r2SCAN+U run on Li2ZnMn3O8 (space group P213) finished: average volume per atom = 9.7 Å³/atom; vs experiment: volume = 9.82 Å³/atom (diffraction)
r2SCAN meta-GGA run on tetragonal ScW2Mo3 (space group P4/mmm) finished: average volume per atom = 16.5 Å³/atom
r2SCAN meta-GGA run on Ag2BrF2 (space group Immm) finished: average volume per atom = 20.0 Å³/atom
r2SCAN meta-GGA run on orthorhombic CrRhAs2 (space group Pmc2_1) finished: average volume per atom = 15.7 Å³/atom
r2SCAN meta-GGA run on orthorhombic MgZnNI (space group Pnma) finished: average volume per atom = 20.8 Å³/atom
r2SCAN+U run on monoclinic Fe7Si2O12 (space group C2/c) finished: average volume per atom = 10.3 Å³/atom
r2SCAN+U run on orthorhombic Rb2CuF4 (space group Cmce) finished: average volume per atom = 17.0 Å³/atom
r2SCAN+U run on rhombohedral Na2LiPuBr6 (space group R3) finished: average volume per atom = 30.1 Å³/atom
r2SCAN meta-GGA run on tetragonal Sr2LaAu (space group P4mm) finished: average volume per atom = 39.2 Å³/atom
r2SCAN+U+rVV10 run on triclinic CoC2O4·4H2O (space group P-1) finished: average volume per atom = 8.8 Å³/atom
r2SCAN+rVV10 run on orthorhombic TlSO2Br (space group Pmmn) finished: average volume per atom = 22.6 Å³/atom
r2SCAN+rVV10 run on tetragonal NaScTe4 (space group P4/nbm) finished: average volume per atom = 28.7 Å³/atom
r2SCAN+rVV10 run on trigonal KLiPaCl6 (space group P-31c) finished: average volume per atom = 29.2 Å³/atom
r2SCAN+U run on triclinic Mn5Nb(PO4)6 (space group P1) finished: average volume per atom = 12.6 Å³/atom
r2SCAN meta-GGA run on monoclinic K2LiBP2O8 (space group P2_1/c) finished: average volume per atom = 12.9 Å³/atom
r2SCAN meta-GGA run on ScNi2Zn3 (space group P6/mmm) finished: average volume per atom = 14.1 Å³/atom
r2SCAN meta-GGA run on orthorhombic MgNbB4 (space group Immm) finished: average volume per atom = 9.3 Å³/atom
r2SCAN meta-GGA run on Ca2Ag5Zn2Al (space group P4/mbm) finished: average volume per atom = 19.5 Å³/atom
r2SCAN meta-GGA run on trigonal LaAl2Ge2 (space group P-3m1) finished: average volume per atom = 22.5 Å³/atom; vs experiment: volume = 22.43 Å³/atom (diffraction)
r2SCAN meta-GGA run on monoclinic Pd3Pt3Au2 (space group C2/m) finished: average volume per atom = 15.7 Å³/atom
r2SCAN meta-GGA run on monoclinic Sc3PtGa3 (space group C2/m) finished: average volume per atom = 19.0 Å³/atom
r2SCAN meta-GGA run on orthorhombic Sc3TaN4 (space group Cmmm) finished: average volume per atom = 11.0 Å³/atom
r2SCAN meta-GGA run on LiTl2GaF6 (space group Fm-3m) finished: average volume per atom = 13.8 Å³/atom
r2SCAN+rVV10 run on orthorhombic Ca2BiSb2 (space group Immm) finished: average volume per atom = 30.0 Å³/atom
r2SCAN+U+rVV10 run on RbCo2ScCl8 (space group C2/m) finished: average volume per atom = 26.9 Å³/atom
r2SCAN meta-GGA run on SmRh3Si2 (space group P6/mmm) finished: average volume per atom = 16.1 Å³/atom
r2SCAN meta-GGA run on Cu2CdMnS4 (space group I-42m) finished: average volume per atom = 19.8 Å³/atom
r2SCAN+rVV10 run on C24H22CuN4O10S2 (space group P-1) finished: average volume per atom = 9.5 Å³/atom
r2SCAN+rVV10 run on orthorhombic Y4SiBr6 (space group Pbam) finished: average volume per atom = 33.2 Å³/atom
r2SCAN meta-GGA run on ScTi2Ir9 (space group P4/mmm) finished: average volume per atom = 14.5 Å³/atom
r2SCAN meta-GGA run on cubic Rb2Ge2O3 (space group I2_13) finished: average volume per atom = 20.3 Å³/atom
r2SCAN+rVV10 run on K2Th2SnTe6 (space group C2/m) finished: average volume per atom = 39.9 Å³/atom